Computed values

Compound  Symmetry  Case  Functional  Remark  Result  experimental value
MgZnCo4S8  F-43m  -  Hartree-Fock  -  calculated smallest direct gap 10.27 eV  -
rhombohedral perovskite BiAlO₃  -  uniaxial ε_[11-20] = +2.4%, ε⊥ = 0  HSE06  -  calculated smallest direct gap 4.143 eV; energy relative to the unstrained cell 5.375 meV/atom; uniaxial stress, positive in tension 6.770 GPa  -
Mg₃Al₂Se₆  R3  -  AK13  -  calculated smallest direct gap 3.672 eV  -
mercury selenide  P3₂21  uniaxially strained by +2.4% along [1-100]  DD-r²SCANH  -  calculated smallest direct gap 2.242 eV  unstrained HgSe (F-43m): band gap = 0.0 eV (zero-gap material)
Y₂TaNbN₄O₂  Pm  -  B3LYP  -  calculated smallest direct gap 3.933 eV  -
Hf₂ZrNi₄As₄  I-42m  -  LDA  -  calculated smallest direct gap 0.831 eV  -
In₂P₂SnO₈  P-3  -  HSEsol  -  calculated smallest direct gap 3.798 eV  -
ScHfTaO₆  P-31c  -  ωB97X  -  calculated smallest direct gap 10.64 eV  -
CsInSnF₆  P312  -  TASK  -  calculated smallest direct gap 5.628 eV  -
sulfur dioxide  Aea2  -  PBEsol+D3(BJ)  -  calculated smallest direct gap 3.393 eV  -
tungsten trioxide  P-42₁m  +4.5% shear, axes [110] and [001]  HSE06@PBE  -  calculated smallest direct gap 2.814 eV  unstrained WO3 (P21/c): smallest direct gap = 3.5 eV (direct optical gap, photoelectrochemical)
Mg2Zn4S5Te  P3  -  HSE06  -  calculated smallest direct gap 3.378 eV  -
Cs₃K₃H₄F₂  C2  -  r²SCAN+D3(BJ)-ATM+SOC  -  calculated smallest direct gap 3.401 eV  -
AuBiO₂  P2₁/m  -  PBEsol+U+D3  -  calculated smallest direct gap 1.337 eV  -
2H-ScCuO₂  P6₃/mmc  uniaxial ε_[0001] = +1.5%, ε⊥ = 0  HSE06  -  calculated smallest direct gap 3.804 eV; energy relative to the unstrained cell 3.076 meV/atom; uniaxial stress, positive in tension 5.542 GPa  unstrained ScCuO2 (3-layer polytype, R-3m): optical gap = 3.88 eV (powder, UV-vis absorption spectra)
Ga2Se2Te  I41md  -  MS-PBEl  -  calculated smallest direct gap 2.001 eV  -
RbAgC₂  P4₂/mmc  cell parameters taken from CsAgC₂  LDA  doubtful: it relaxed to a cell whose proportions differ from the given one's by over 8%  calculated smallest direct gap 2.456 eV  -
strontium gallate  Pnma  -  PBEsol  -  calculated smallest direct gap 2.837 eV  -
CH₃N₃O₂S  P-1  pressurized to 1 GPa  rVV10  -  calculated smallest direct gap 3.880 eV  -
BeP2  P21/c  -0.5% biaxial strain in the (010) plane  DSH  -  calculated smallest direct gap 1.797 eV  -
Rb₂SiSb₂  Ibam  -  rVV10  -  calculated smallest direct gap 0.743 eV  -
InAl₄AsSb₄  Imm2  cell parameters taken from GaAl₄AsSb₄  evGW0@PBEsol  -  calculated smallest direct gap 1.764 eV  -
molybdenum ditelluride  P-6m2  pressurized to 2 GPa  DSH  -  calculated smallest direct gap 1.462 eV; median energy of the optical transitions 3.708 eV  MoTe2 (P63/mmc) at ambient pressure: smallest direct gap = 1.06 eV (spectroscopic ellipsometry)
cinnabar-type cadmium telluride  -  -  HSE06  -  calculated smallest direct gap 1.107 eV  CdTe (F-43m): band gap = 1.45 eV (bulk)